Computed values

crystal & space group & theory & theoretical energy gap [eV] & experimental value \\
\hline
WC-type MoP & - & vdW-DF-cx & 0.00 & band gap 0 eV (a metal, no gap) \\
Ti2Pd3 & C2/m & PBEsol & 0.00 & - \\